Task: estimate the PBE result for Sr2AgO6I (#225).
Answer: incompressibility 92 GPa

Q: What does SevenNet-l3i5 (machine-learned potential) give for Ti3NbO8 (#71)?
A: The incompressibility is 207 GPa.

Task: estimate the PBEsol result for TiHfCN (#123).
Answer: incompressibility 270 GPa

Task: estimate the MACE-MPA-0 (machine-learned potential) result for Co3Ag (Pmmm).
Answer: incompressibility 147 GPa

Task: estimate the PET-OMAD-S (machine-learned potential) result for NbN (Fm-3m).
Answer: incompressibility 350 GPa
Experiment gives it a bulk modulus of 319 GPa (on a polycrystal).

Task: estimate the SevenNet-l3i5 (machine-learned potential) result for Pb2HfTiO6 (Amm2).
Answer: incompressibility 113 GPa

Q: What does LDA give for MoSeTe (#187)?
A: The incompressibility is 51 GPa.

Task: estimate the PET-OMat-S (machine-learned potential) result for Al3PAsSb (#156).
Answer: incompressibility 62 GPa

Task: estimate the PET-OMat-S (machine-learned potential) result for zincblende gallium nitride.
Answer: incompressibility 165 GPa
Experiment gives GaN (hexagonal, P63mc) a bulk modulus of 210 GPa (Voigt average of measured single-crystal stiffnesses).

Q: What does PBEsol give for W3Ni (Pm-3m)?
A: The incompressibility is 296 GPa.

Q: What does rigid-ion Morse (force field) give for ordered Mg2Ge0.5Si0.5O4 (#156)?
A: The incompressibility is 110 GPa.

Q: What does SevenNet-0 (machine-learned potential) give for cubic perovskite YAlO3 (Pm-3m)?
A: The incompressibility is 197 GPa.
Measurements on YAlO3 (Pnma) find a bulk modulus of 200.4 GPa.